DFT results

GaAlN₂ (No. 129), [110]–[001] shear strain: +3% | PET-MAD-S 1.6 (machine-learned potential) | directionally averaged lattice thermal conductivity κL at 300 K 13.50 W m-1 K-1 | lattice thermal conductivity perpendicular to the c axis at 300 K 14.85 W m-1 K-1 | c-axis component of the lattice thermal conductivity tensor at 300 K 10.81 W m-1 K-1 | mean κ_lat of the monoisotopic crystal at T = 300 K 13.57 W m-1 K-1
2H-AuAlO2 (P63/mmc) | r²SCAN | directionally averaged lattice thermal conductivity κL at 300 K 38.43 W m-1 K-1 | lattice thermal conductivity perpendicular to the c axis at 300 K 40.74 W m-1 K-1 | c-axis component of the lattice thermal conductivity tensor at 300 K 33.80 W m-1 K-1 | mean κ_lat of the monoisotopic crystal at T = 300 K 38.47 W m-1 K-1
ScGaAlN3 (I4mm), at 10 GPa | PET-OMat-S (machine-learned potential) | directionally averaged lattice thermal conductivity κL at 300 K 6.521 W m-1 K-1 | lattice thermal conductivity perpendicular to the c axis at 300 K 7.318 W m-1 K-1 | c-axis component of the lattice thermal conductivity tensor at 300 K 4.928 W m-1 K-1 | mean κ_lat of the monoisotopic crystal at T = 300 K 6.534 W m-1 K-1
InGaPSb (No. 25) | PET-OMat-S (machine-learned potential) | directionally averaged lattice thermal conductivity κL at 300 K 13.32 W m-1 K-1 | mean κ_lat of the monoisotopic crystal at T = 300 K 13.50 W m-1 K-1
CsK₂Nb₃O₉ (No. 156) | r²SCAN | directionally averaged lattice thermal conductivity κL at 300 K 4.657 W m-1 K-1 | lattice thermal conductivity perpendicular to the c axis at 300 K 5.064 W m-1 K-1 | c-axis component of the lattice thermal conductivity tensor at 300 K 3.842 W m-1 K-1 | mean κ_lat of the monoisotopic crystal at T = 300 K 4.666 W m-1 K-1
copper indium telluride (No. 160) | PET-MAD-S 1.6 (machine-learned potential) | directionally averaged lattice thermal conductivity κL at 300 K 3.688 W m-1 K-1 | lattice thermal conductivity perpendicular to the c axis at 300 K 4.312 W m-1 K-1 | c-axis component of the lattice thermal conductivity tensor at 300 K 2.442 W m-1 K-1 | mean κ_lat of the monoisotopic crystal at T = 300 K 3.709 W m-1 K-1 [experiment: CuInTe2 (I-42d): thermal conductivity 6.12 W/(m K) (polycrystal, 295 K, laser flash); CuInTe2 (chalcopyrite, I-42d): thermal conductivity 4.9 W/(m K) (300 K)]
MgSc₂O₄ (No. 227) | PET-MAD-S 1.6 (machine-learned potential) | directionally averaged lattice thermal conductivity κL at 300 K 23.68 W m-1 K-1 | mean κ_lat of the monoisotopic crystal at T = 300 K 23.89 W m-1 K-1
Al2BAs3 (P3m1) | PET-OMAD-S (machine-learned potential) | directionally averaged lattice thermal conductivity κL at 300 K 28.42 W m-1 K-1 | lattice thermal conductivity perpendicular to the c axis at 300 K 30.79 W m-1 K-1 | c-axis component of the lattice thermal conductivity tensor at 300 K 23.66 W m-1 K-1 | mean κ_lat of the monoisotopic crystal at T = 300 K 28.58 W m-1 K-1